DFT results

PET-MAD-S 1.6 (machine-learned potential) predicts that TaTi5C3 (R3) has an atomic volume of 13.3 Å³/atom.
PET-OMAD-S (machine-learned potential) gives Cs2CdCl2Br2 (I4/mmm) an atomic volume of 34.6 Å³/atom.
SCAN+rVV10 predicts that TiSn3O8 (C222) has an atomic volume of 13.1 Å³/atom.
HSE06 gives CoPt8 (I4/mmm) (-0.75% biaxial strain in the (001) plane) (remark: doubtful) an atomic volume of 14.9 Å³/atom.
optPBE-vdW gives La2PdCuGe2 (P-6m2) (at 1.5 GPa) an atomic volume of 22.6 Å³/atom.
r2SCAN predicts that BaHfV2O8 (P-3m1) (+2% biaxial strain in the (10-10) plane) has an atomic volume of 17.0 Å³/atom.
r2SCAN+D3(BJ) gives LaYO2Se (I4mm) an atomic volume of 18.9 Å³/atom.
r2SCAN predicts that ScInGaN3 (P3m1) (+1.5% uniaxial strain along [0001]) has an atomic volume of 11.3 Å³/atom.
PBEsol predicts that Cd3SSe2 (P31m) has an atomic volume of 26.9 Å³/atom.
r2SCAN+D3(BJ)-ATM predicts that HfTi2SiC4 (P3m1) (+0.8% biaxial strain in the (0001) plane) has an atomic volume of 13.0 Å³/atom.
SOGGA gives Ruddlesden-Popper Ba2ZrO4 (at 6 GPa) an atomic volume of 15.7 Å³/atom. As measured, Ba2ZrO4 (I4/mmm) at ambient pressure has a volume of 17.16 Å³/atom (diffraction).
r2SCAN+D3(BJ)-ATM gives Mg5S4Te (R3m) an atomic volume of 24.3 Å³/atom.
r2SCAN gives In2Al3GaAs4P2 (Cm) (at 1 GPa) an atomic volume of 23.5 Å³/atom.
PBEsol predicts that Hg2MgSSe2 (P3m1) has an atomic volume of 26.7 Å³/atom.
r2SCAN predicts that PbCd3S2Te2 (P3m1) has an atomic volume of 32.1 Å³/atom.
r2SCAN predicts that Na2MgTiSe4 (I-4) (at 1 GPa) has an atomic volume of 27.7 Å³/atom.
r2SCAN+rVV10 predicts that Tl2Ga2S3Se (Cm) has an atomic volume of 25.8 Å³/atom.
LAK predicts that CdIrNiPb (F-43m) has an atomic volume of 18.2 Å³/atom.
BLYP predicts that ScRhNiGa (F-43m) has an atomic volume of 15.3 Å³/atom.
r2SCAN gives CaZn3SeTe3 (R3m) (-1.6% biaxial strain in the (0001) plane) an atomic volume of 29.6 Å³/atom.
r2SCAN predicts that zinc-blende AlN (-1% uniaxial strain along [111]) has an atomic volume of 10.3 Å³/atom. In experiments on unstrained AlN (P63mc), the volume is 10.43 Å³/atom (diffraction).
r2SCAN+D3(BJ) predicts that YAlO3 (Imma) (-3% uniaxial strain along [100]) has an atomic volume of 9.8 Å³/atom. Experimentally, unstrained YAlO3 (P63/mmc) has a volume of 12.34 Å³/atom (diffraction).
rigid-ion Morse (force field) predicts that ScZnAlO4 (R3m) (-3.6% uniaxial strain along [0001]) has an atomic volume of 10.5 Å³/atom.
PBEsol predicts that In3N2As (I-4m2) has an atomic volume of 19.1 Å³/atom.
PBEsol predicts that GaPSSe3 (P1) (+1% biaxial strain in the (001) plane) has an atomic volume of 24.8 Å³/atom.
LDA predicts that Ti2CuNi3Al2 (P-4m2) has an atomic volume of 12.2 Å³/atom.
vdW-DF gives BaCdAu2Zn (F222) an atomic volume of 27.0 Å³/atom.
LDA gives Y3PtAl3Si2 (P-62m) an atomic volume of 18.5 Å³/atom.
SevenNet-l3i5 (machine-learned potential) gives NbRu3Si2 (P4/mmm) an atomic volume of 14.1 Å³/atom.
PET-OMAD-S (machine-learned potential) predicts that antiperovskite Ca3NBi has an atomic volume of 22.7 Å³/atom. In experiments on it, the volume is 23.36 Å³/atom (diffraction).
r2SCAN predicts that InGa6P7 (R3m) (-2% biaxial strain in the (0001) plane) has an atomic volume of 20.4 Å³/atom.
PBEsol gives Fr2Rb4I5Br (C2/m) an atomic volume of 50.2 Å³/atom.